Simulation summary

Within PBEsol, cubic perovskite KO3Ta (+0.8% biaxial strain in the (111) plane) is found to have an E_strained − E_unstrained of 1.807 meV/atom and an average in-plane stress (σxx + σyy)/2 (tensile > 0) of 2.845 GPa.

Within PET-OMat-S (machine-learned potential), Sc6NiTe2 (space group P-62m) (-2.4% uniaxial strain along [11-20]) is found to have a volume per atom of 21.6 A^3/atom.

Bi2Fe2Rb (space group I4/mmm, #139) (spins alternating (110) planes) was studied in PBEsol, where its net spin moment equals 0.00 μ_B/atom.

Within PBE, Au3Co3O8 (space group R32, #155) is found to have a net spin moment of 0.33 μ_B/atom.

Within PBE, N2TiZr3 (space group Pm, #6) is found to have a volume per atom of 15.2 A^3/atom.

Within PBEsol, CdMg2O6Zn3 (space group P3m1, #156) (+1.2% biaxial strain in the (11-20) plane) is found to have a unit-cell edge length a of 3.071 Å, a cell length c of 15.21 Å, a density ρ of 6.122 g/cm³, an average distance from each atom to its closest neighbor of 2.143 Å, a minimum distance from Mg to its nearest neighbors of 2.109 Å and a longest Mg–neighbour distance in the first coordination sphere of 2.146 Å.

Within PW91, C4Ta3Ti (space group Pmmm, #47) (+3% uniaxial strain along [010], other dimensions held) (remark: doubtful: the k-mesh, or the interpolation on it, may be too coarse) is found to have a density of states N(E) averaged over approximately EF ± 0.2 eV of 0.343 states/eV per atom.

Mn2O5Sr2 (space group Pbam, #55) was studied in PBE+U, where its net spin moment equals 0.89 μ_B/atom.

Within PBE, BiYO3 (space group Pmm2) is found to have a direction-averaged hole mass mh (harmonic mean) of 1.024 m0.

CrHg6 (space group Fm-3m) was studied in PBEsol, where its net spin moment equals 0.55 μ_B/atom.

Within PBE, CoPdPt (space group P3m1, #156) (on the lattice of CoPdNi) is found to have a Drude ħω_p (c-axis component) of 6.032 eV, a ρ × λ (directional average) of 5.816 10⁻¹⁶ Ω m², a bulk resistivity × MFP, basal plane of 4.966 10⁻¹⁶ Ω m² and a ρλ along the c-axis of 8.848 10⁻¹⁶ Ω m².

rocksalt BrLi was studied in PBEsol, where its Voigt–Reuss–Hill shear modulus equals 19.12 GPa, its polycrystalline Young's modulus (Hill) equals 47.02 GPa, its c11 equals 53.10 GPa, its c12 equals 16.89 GPa and its c44 equals 19.83 GPa. In experiments on it, the shear modulus is 15.02 GPa (NaCl structure, polycrystal, 298 K, Voigt-Reuss-Hill average of single-crystal constants, from single-crystal elastic constants), the Young's modulus is 37.67 GPa (NaCl structure, polycrystal, 298 K, Voigt-Reuss-Hill average of single-crystal constants, from single-crystal elastic constants), the C11 is 39.37 GPa (NaCl structure, single crystal, 298 K, adiabatic, ultrasonic), the C12 is 18.8 GPa (rock salt, single crystal) and the C44 is 19.1 GPa (rock salt, single crystal).

GaInO6Zn3 (space group R3m, #160) (at 6 GPa) was studied in r2SCAN+rVV10, where its calculated lowest direct band-gap energy E_dir equals 1.567 eV.

AlGaIn4N6 (space group P3m1, #156) (-1% uniaxial strain along [11-20]) was studied in PBE, where its direction-averaged hole mass mh (harmonic mean) equals 0.170 m0.

Bi2O6PbSn (space group Pmm2, #25) was studied in PBEsol, where its density ρ equals 8.352 g/cm³, its average distance from each atom to its closest neighbor equals 2.140 Å, its unit-cell edge length a equals 3.756 Å, its cell parameter along the b axis equals 7.665 Å, its cell length c equals 5.801 Å and its average Bi-site bond length (6 nearest neighbors) equals 2.438 Å.

Within PBEsol, CuAu-ordered GaInP2 (space group P-4m2) is found to have a calculated band-gap energy of 0.91 eV. In the lab, GaInP2 (phase not stated) shows a band gap of 1.83 eV (p-type).

Within PBE, HfMoO5 (space group Pm, #6) (remark: doubtful: the k-points may have missed a band edge, or a crossing of bands) is found to have a CBM effective mass of 0.81 m0.

CdZn3S3Se (space group P3m1) was studied in PET-OMat-S (machine-learned potential) (remark: without LO-TO splitting), where its highest phonon wavenumber at q = 0 (without LO–TO splitting) equals 324 cm⁻¹.

Al3InO6 (space group Cm, #8) (+0.8% biaxial strain in the (001) plane) was studied in PBEsol, where its CBM effective mass equals 0.32 m0.

GeO8Sn2Zr (space group I-4, #82) was studied in rigid-ion Morse (force field), where its volume per atom equals 11.0 A^3/atom.

Within AM05, GaInSb2 (space group Cm, #8) is found to have a ΔEf of 0.00 eV/atom.

Within HSEsol, an atomically thin sheet of HfSSe is found to have a calculated band-gap energy of 1.49 eV.

Within rVV10, O2SnZn (space group P4mm, #99) is found to have a lowest optical phonon frequency at Γ (imaginary shown as negative) of 143.5 cm⁻¹.

Within r2SCAN, Cs2I6Sn (space group Fm-3m, #225) (+2% uniaxial strain along [001]) is found to have a volume per atom of 46.4 A^3/atom. Measurements on unstrained Cs2I6Sn (Fm-3m) find a volume of 43.67 Å³/atom (293 K, diffraction).

CoFe2Ni4Pt (space group Pmm2, #25) was studied in PBEsol, where its volume per atom equals 11.3 A^3/atom.

Within CHGNet 0.3.0+D3(BJ) (machine-learned potential), AuHO (space group Aem2, #39) (-0.8% biaxial strain in the (100) plane) is found to have an E_strained − E_unstrained of 0.415 meV/atom and an average in-plane stress (σxx + σyy)/2 (tensile > 0) of -0.704 GPa.

NbO4Ti (space group I-4m2, #119) (+2.25% shear strain between [100] and [001]) was studied in SCAN, where its density of states N(E) averaged over approximately EF ± 0.2 eV equals 0.432 states/eV per atom, its spin polarization ratio near the Fermi energy equals 74.41 % and its maximum local spin moment equals 0.473 μ_B.

CaO8Ti4 (space group R-3m, #166) was studied in PBE, where its net spin moment equals 0.08 μ_B/atom.

Within r2SCAN, As2CdSi (space group P3m1, #156) (at 2 GPa) is found to have a density of states N(E) averaged over approximately EF ± 0.2 eV of 0.316 states/eV per atom and a Fermi velocity averaged over the Fermi surface of 4.099 10⁵ m/s.

CsPbClBr2 (space group P4/mmm) (-1.5% uniaxial strain along [100]) was studied in PET-OMAD-S (machine-learned potential), where its volume per atom equals 38.4 A^3/atom.

Within PBE, MoO12W3 (space group P4, #75) (-1% uniaxial strain along [001]) is found to have an E_strained − E_unstrained of 0.430 meV/atom and a uniaxial stress (+ tensile, − compressive) of -0.943 GPa.

TiW (space group Pm-3m, #221) (-2.4% uniaxial strain along [111]) was studied in SevenNet-0 (machine-learned potential) (remark: without LO-TO splitting), where its highest phonon wavenumber at q = 0 (without LO–TO splitting) equals 183 cm⁻¹.